Formula & Space group & Case & lab value & Theory & Remark & Calculated VBM–CBM gap [eV] \\
\hline
rhombohedral MnFe3Ni & R3m & - & - & DFT-HSE06 & - & 0.00 \\
(10-11)-oriented trigonal Cs2Sb2Al2O7 surface & P-3m1 & 8.7 Å film & - & DFT-HSE06 & - & 3.02 \\
monoclinic BaNi3P2 & C2/m & - & - & DFT-HSE06 & - & 0.00 \\
monoclinic Sn3Si4C3 & Cm & - & - & DFT-HSE06 & - & 0.00 \\
Hf2Au3 & - & (110) film, about 7 Å thick & - & DFT-HSE06 & - & 0.00 \\
NaSO4 & P-1 & (001) surface, 5.8 Å film & - & DFT-HSE06 & - & 6.76 \\
orthorhombic ordered GaTe0.5Se0.5 & Pnma & - & GaTe0.5Se0.5 (alloy, monoclinic, C2/m): band gap 1.8 eV (nanostructure, photoluminescence) & HISS+SOC & - & 1.56 \\
monoclinic gallium vanadate (GaVO4) & C2/m & (001)-oriented surface, 12.4 Å film & - & HISS & - & 4.27 \\
orthorhombic molybdenum dichloride dioxide (MoO2Cl2) & Pmc2_1 & - & - & mTASK & - & 2.96 \\
In4AlBP4As2 & P1 & - & - & DFT-HSE06 & - & 1.19 \\
orthorhombic CoCuInBi & Pmn2_1 & - & - & DFT-HSE06 & - & 0.00 \\
(100)-oriented tetragonal Cu2AlBS4 surface & I-4 & 12.7 Å film & - & DFT-HSE06 & doubtful: the cells may differ in a second way, such as a distortion that only some of them made, so their differences needn't come from the stated change & 1.92 \\